{"compound": "CrCuMgSnVZn", "space_group": "P4/mmm", "method": "r²SCAN", "average volume per atom [A^3/atom]": 16.0}
{"compound": "Sb₂SnTeZn₂", "space_group": "P3m1", "method": "r2SCAN+rVV10", "average volume per atom [A^3/atom]": 30.1}
{"compound": "HfN₅PZn₃", "space_group": "Cm", "method": "r2SCAN+rVV10", "average volume per atom [A^3/atom]": 11.0}
{"compound": "palladium zirconium fluoride (PdZrF₈)", "space_group": "Cm", "method": "r2SCAN+rVV10", "average volume per atom [A^3/atom]": 12.1}
{"compound": "L10 FeNi", "space_group": "P4/mmm", "method": "r²SCAN", "average volume per atom [A^3/atom]": 11.2, "experimental value": "volume 11.49 Å³/atom (diffraction)"}
{"compound": "yttrium copper sulfide (YCu₅S₄)", "space_group": "P-31m", "method": "r2SCAN+rVV10", "average volume per atom [A^3/atom]": 16.6}
{"compound": "barium ruthenium phosphide (Ba₃Ru₂P₄)", "space_group": "C2/c", "method": "r²SCAN", "average volume per atom [A^3/atom]": 26.0}
{"compound": "titanium nickel carbide (Ti₄Ni₂C)", "space_group": "Fd-3m", "method": "r²SCAN", "average volume per atom [A^3/atom]": 13.1}
{"compound": "NiO₅Sb₂Zn", "space_group": "P-1", "method": "r2SCAN+U+rVV10", "average volume per atom [A^3/atom]": 13.9}
{"compound": "BeN₂P", "space_group": "P2₁/c", "method": "r²SCAN", "average volume per atom [A^3/atom]": 9.0}
{"compound": "scandium manganese silicide (ScMnSi)", "space_group": "Pnma", "method": "r²SCAN", "average volume per atom [A^3/atom]": 16.6}
{"compound": "platinum tungsten chloride (PtWCl₆)", "space_group": "C2/m", "method": "r²SCAN", "average volume per atom [A^3/atom]": 26.0}